Computed values

Calculations on Ga5AlN6 (space group Cmmm, No. 65) (under biaxial strain of +2% in the (001) plane, other dimensions fixed) with LDA yield a calculated Eg^dir of 0.779 eV.
Calculations on Sr2Se3 (space group I41md, No. 109) (under 1 GPa) with r²SCAN (remark: without LO-TO splitting) yield a highest Γ-point phonon frequency of 261 cm^-1.
Calculations on Cs2RbRhCl6 (space group Fm-3m, No. 225) (+3% shear, axes [110] and [001]) with WC yield a total energy per atom referenced to zero strain of 0.163 meV per atom and a shearing stress of 0.063 GPa.
Calculations on ScAs3S6 (space group R3m, No. 160) with DD-r2SCANH yield a calculated energy band gap of 1.3 eV.
Calculations on YCuGa2Al4 (space group P4/mmm, No. 123) with PBEsol yield a B0 of 90 GPa.
Calculations on Ru2Cu2Zn3Cd (space group Fmmm) with HSE06 yield a calculated energy band gap of 0.0 eV.
With r²SCAN, we obtain for RbAlPH (space group P63mc) an enthalpy of formation of -0.6 eV atom⁻¹.
With PBEsol+DMFT, we obtain for Rh2AuAl (space group P4/mmm, No. 123) a highest long-lived on-site d-electron moment in the paramagnetic (PM) phase of 0.142 Bohr magnetons, a largest instantaneous d-shell moment m_inst of 1.183 Bohr magnetons and a quasiparticle mass renormalisation of 1.220.
Calculations on γ-TiCu (space group P4/nmm) (+3% biaxial strain in the (110) plane) with r2SCAN-L yield an average volume per atom of 15 A^3/atom. When unstrained TiCu (P4/nmm) is measured, the volume is 14.22 Å³/atom (diffraction).
Calculations on Y4Hf3ZrBi4 (space group C2/m, No. 12) with r²SCAN yield a density of 9.575 g/cm^3, an average nearest-neighbour interatomic distance of 3.101 Å, a lattice parameter a of 6.105 Å, a unit-cell parameter b of 16.92 Å, a c-axis length of 6.105 Å and a β angle of the conventional unit cell of 90.25 degrees.
Calculations on Na2LiTaS4 (space group P-42m, No. 111) with PET-OMat-S+D3(BJ) (machine-learned potential) (remark: without LO-TO splitting) yield a highest Γ-point phonon frequency of 468 cm^-1.
With PBEsol, we obtain for ZrRuRhGa (space group F-43m, No. 216) (remark: doubtful) a ρ(300 K) of 15 uOhm cm.
Calculations on monoclinic Ba2BiTaO6 with PBEsol yield an ε(0) of 79.
With optB86b-vdW, we obtain for NbSi3CGe3 (space group R3m) a N(E) within ~0.2 eV of EF of 0.409 states/eV per atom.
With r2SCAN+rVV10, we obtain for ScSnSbTe4 (space group R3m, No. 160) (+2% strain applied along the [0001] axis) an average volume per atom of 32 A^3/atom.
With r²SCAN, we obtain for PbMg3TeSSe2 (space group Cm, No. 8) an average volume per atom of 29 A^3/atom.